Q: What does PBE+D3(BJ) give for Sb$_4$As$_3$I$_3$ (Cm, #8) (uniaxial strain ∥ [001]: +3%)?
A: The maximum distance from I to its first-shell neighbors is 3.578 angstrom and the mean transverse normal strain is -1.253 %.

Task: estimate the HSE06 result for NaInBr$_4$ (sodium indium bromide) (P3m1, #156) (uniaxial strain ∥ [11$\bar{2}$0]: -0.5%).
Answer: calculated E$_g$ (direct) 0.469 eV

Task: estimate the HSE06 result for ScAlGa$_6$O$_{12}$ (scandium aluminum gallium oxide) (P1, #1) ((001) biaxial strain, ε = +1.5%).
Answer: calculated E$_g$ (direct) 4.181 eV

Task: estimate the SevenNet-0 (machine-learned potential) result for GeHf$_5$N$_8$ (Pm, #6).
Answer: bulk modulus 120 GPa

Task: estimate the r²SCAN result for TaWMo$_2$Si$_8$ (tantalum tungsten molybdenum silicide) (Pmmm, #47) ((100) biaxial strain, ε = +1.5%).
Answer: a 3.182 angstrom, unit cell dimension b 6.551 angstrom, cell parameter along the c axis 8.022 angstrom, theoretical density 7.758 g/cm^3, mean distance to the closest neighbouring atom 2.627 angstrom and shortest Si–neighbor distance in the first coordination shell 2.601 angstrom

Task: estimate the GGA-PBE result for Cd$_3$ZnSe$_4$ (cadmium zinc selenide) (P3m1, #156) ((0001) biaxial strain, ε = -1.5%).
Answer: calculated energy band gap 0.69 eV

Q: What does PET-OMat-S (machine-learned potential) give for Sn3Ge2SiN8 (Pm) (-1% biaxial strain in the (001) plane)?
A: The average volume per atom is 14.3 Å³/atom.

Task: estimate the LDA result for Cs$_2$Zn$_3$N$_2$O (P6/mmm, #191).
Answer: theoretical density 3.903 g/cm^3, mean distance to the closest neighbouring atom 2.376 angstrom, a 6.096 angstrom, cell parameter along the c axis 6.688 angstrom and average of the 6 shortest interatomic distances from the O site 3.520 angstrom

Q: What does GGA-PBE give for rhombohedral germanium(II) selenide (R3m, #160)?
A: The theoretical density is 5.319 g/cm^3, the mean distance to the closest neighbouring atom is 2.673 angstrom, the a is 3.975 angstrom, the cell parameter along the c axis is 10.38 angstrom and the average of the 3 shortest interatomic distances from the Se site is 2.673 angstrom.
Measurements on it find c = 10.01 Å (powder XRD). Measurements on GeSe (orthorhombic, Pnma) find a density of 5.52 g/cm³.

Q: What does HSE06@PBE give for Lu$_2$TaNbO$_8$ (lutetium tantalum niobium oxide) (C2, #5)?
A: The calculated energy band gap is 5.65 eV.

Task: estimate the Stillinger-Weber (force field) result for Cd3SSeTe (P3m1) (under biaxial strain of +1.5% in the (0001) plane).
Answer: average volume per atom 29.2 Å³/atom

Task: estimate the GGA-PBE result for an atomically thin sheet of TaMoS$_4$ (tantalum molybdenum sulfide).
Answer: mean density of states in a window of roughly ±0.2 eV centred on E$_F$ 0.442 states/eV per atom